First-principles data

## Na$_{2}$MoO$_{4}$ (space group Fd$\bar{3}$m, cubic)
PBEsol results
computed widest gap near the Fermi level: 4.448 eV
computed gap between filled and empty levels: 4.448 eV
observed: optical gap 4.57 eV (absorption edge from [F(R)hv]^2 plot, UV-Vis diffuse reflectance)

## NiP2O6 (space group P-31m), neutral H interstitial, 27-atom cell
r2SCAN results
remark: not the ground state; doubtful
computed widest gap near the Fermi level: 2.401 eV

## GeSiC$_{2}$ (space group R3m, rhombohedral), neutral Si antisite on the C site (site 2 of 2), supercell of 28 atoms
LDA results
computed widest gap near the Fermi level: 0.479 eV
computed gap between filled and empty levels: 0.479 eV

## Li2MgMn3O8 (space group R-3m), neutral Li vacancy, 28-atom cell
PBEsol results
computed widest gap near the Fermi level: 0.589 eV
computed gap between filled and empty levels: 0.000 eV

## PbSnS$_{2}$ (space group Amm2, orthorhombic), neutral S vacancy (5-fold site), supercell of 24 atoms
HSE06@PBE results
computed widest gap near the Fermi level: 0.582 eV
computed gap between filled and empty levels: 0.473 eV
observed: undoped PbSnS2 (Pnma): optical gap 1.05 eV

## CuPt-ordered GaAlAs$_{2}$, neutral As self-interstitial, supercell of 28 atoms
PW91 results
remark: doubtful: the moment doesn't fit the electron count, so bands are partly filled on this k-mesh
computed widest gap near the Fermi level: 0.338 eV
computed gap between filled and empty levels: 0.000 eV

## 4H-ZnS (space group P6$_{3}$mc, hexagonal), P-on-S substitution (site 2 of 2), 1/16 substitution
PBEsol results
remark: doubtful: the moment doesn't fit the electron count, so bands are partly filled on this k-mesh
computed widest gap near the Fermi level: 1.739 eV
computed gap between filled and empty levels: 0.000 eV
observed: undoped ZnS (4H, P63mc): band gap 3.85 eV

## rock-salt KCl
HSE06@PBE results
computed widest gap near the Fermi level: 6.477 eV
computed gap between filled and empty levels: 6.477 eV
observed: band gap 8.5 eV (NaCl structure, approximate value)

## In$_{3}$GaAs$_{4}$ (space group R3m, rhombohedral)
B3LYP results
computed widest gap near the Fermi level: 0.508 eV
computed gap between filled and empty levels: 0.508 eV
observed: In3GaAs4 (alloy, F-43m): band gap 0.57 eV (13 K, photoluminescence)

## KLiHfN2 (space group Pmm2), neutral Li vacancy, 30-atom cell
PBE results
computed widest gap near the Fermi level: 1.654 eV
computed gap between filled and empty levels: 0.000 eV

## NaHTeO4 (space group P21/c), Hg substituting for Na, 1 in 4
PBE results
computed widest gap near the Fermi level: 1.538 eV
computed gap between filled and empty levels: 0.000 eV

## ScInAl$_{2}$N$_{4}$ (space group I$\bar{4}$, tetragonal), neutral Sc antisite on the In site, supercell of 32 atoms
PBEsol results
computed widest gap near the Fermi level: 2.674 eV
computed gap between filled and empty levels: 2.674 eV

## Sc$_{2}$GaAlO$_{6}$ (space group R3, rhombohedral)
r2SCAN+D3(BJ) results
computed widest gap near the Fermi level: 4.981 eV
computed gap between filled and empty levels: 4.981 eV

## In$_{2}$GaAlN$_{4}$ (space group P3m1, trigonal)
PBEsol+U results
computed widest gap near the Fermi level: 0.381 eV
computed gap between filled and empty levels: 0.381 eV

## K$_{5}$CuSb$_{2}$ (space group R$\bar{3}$m, rhombohedral), +1.2% biaxial strain in the (0001) plane, indexed on the ordered cell
BLYP+U results
computed widest gap near the Fermi level: 0.919 eV
computed gap between filled and empty levels: 0.919 eV

## TiS$_{2}$ (space group I4$_{1}$/amd, tetragonal), neutral S self-interstitial, supercell of 24 atoms
PBEsol0 results
remark: doubtful: the step to a band edge, which was taken from another method's bands, may not hold here
computed widest gap near the Fermi level: 1.221 eV
computed gap between filled and empty levels: 1.221 eV
observed: TiS2 (P-3m1): band gap 0.3 eV (give or take 0.1, an indirect gap, at an unstated temperature, by angle-resolved photoemission, on a nearly stoichiometric sample)

## Cd$_{2}$SeTe (space group R3m, rhombohedral), Sb-on-Se substitution, 1/7 substitution
PBE results
computed widest gap near the Fermi level: 0.292 eV
computed gap between filled and empty levels: 0.000 eV

## LiAlAs2O7 (space group C2), neutral O vacancy (next to 1 Al, 1 As and 1 Li), 33-atom cell
PBE results
remark: doubtful
computed widest gap near the Fermi level: 2.474 eV
computed gap between filled and empty levels: 2.474 eV

## In3GaAlP5 (space group R3m), Pb substituting for In (site 3 of 3), 11.1% Pb
PBEsol results
computed widest gap near the Fermi level: 0.587 eV
computed gap between filled and empty levels: 0.000 eV

## Ga$_{3}$AlN$_{4}$ (space group P3m1, trigonal), S-on-N substitution (site 3 of 4), 1/16 substitution
PBEsol results
computed widest gap near the Fermi level: 1.747 eV
computed gap between filled and empty levels: 0.000 eV
observed: Ga3AlN4 (alloy, P63mc): band gap 3.95 eV (film, 106 nm, 300 K, spectroscopic ellipsometry)

## MgZnTe$_{2}$ (space group P3m1, trigonal), neutral Te antisite on the Zn site, supercell of 36 atoms
PBE results
computed widest gap near the Fermi level: 0.823 eV
computed gap between filled and empty levels: 0.823 eV

## KNaMg$_{2}$F$_{6}$ (space group P4/mmm, tetragonal), Cs-on-K substitution, 1/4 substitution
PBE+D4 results
computed widest gap near the Fermi level: 6.318 eV
computed gap between filled and empty levels: 6.318 eV

## BaZnAsF (space group P4/nmm, tetragonal), neutral Zn vacancy, supercell of 32 atoms
r2SCAN results
remark: doubtful: the moment doesn't fit the electron count, so bands are partly filled on this k-mesh
computed widest gap near the Fermi level: 0.801 eV
computed gap between filled and empty levels: 0.000 eV

## HfSnSi$_{2}$O$_{8}$ (space group I$\bar{4}$m2, tetragonal), In-on-Si substitution (site 1 of 2), doped with 25% indium
PBE results
computed widest gap near the Fermi level: 2.093 eV
computed gap between filled and empty levels: 0.000 eV

## LaBi$_{2}$FeO$_{6}$ (space group R3, rhombohedral)
HSE06 results
computed widest gap near the Fermi level: 3.264 eV
computed gap between filled and empty levels: 3.264 eV
largest spin moment on one atom: 4.004 μB

## beta-NaBH$_{4}$ (space group P4$_{2}$/nmc, tetragonal)
PBE0@PBE results
computed widest gap near the Fermi level: 8.233 eV
computed gap between filled and empty levels: 8.233 eV

## Y2TaNbO7N (space group P1), close pair
PBE0 results
computed widest gap near the Fermi level: 3.959 eV
computed gap between filled and empty levels: 3.959 eV

## AlGaH6 (space group Imma)
r2SCAN+D3(BJ) results
computed widest gap near the Fermi level: 1.483 eV
computed gap between filled and empty levels: 1.483 eV

## HfZrO$_{4}$ (space group P2$_{1}$/m, monoclinic), Bi-on-Hf substitution, 1/4 substitution
PBE results
computed widest gap near the Fermi level: 2.789 eV
computed gap between filled and empty levels: 0.000 eV

## MgInAlO$_{4}$ (space group R3m, rhombohedral), Au-on-Mg substitution, 1/4 substitution
HSE06@PBE results
remark: doubtful
computed widest gap near the Fermi level: 1.626 eV

## Zn4Te3S (space group P-43m), Cu substituting for Zn, 6.25% Cu
LDA results
computed widest gap near the Fermi level: 0.844 eV
computed gap between filled and empty levels: 0.000 eV

## BN (space group Cmc2$_{1}$, orthorhombic), +1.6% biaxial strain in the (11$\bar{2}$0) plane
PBE results
computed widest gap near the Fermi level: 5.135 eV
computed gap between filled and empty levels: 5.135 eV
observed: unstrained BN (phase not stated): band gap 5.9 eV (298 K)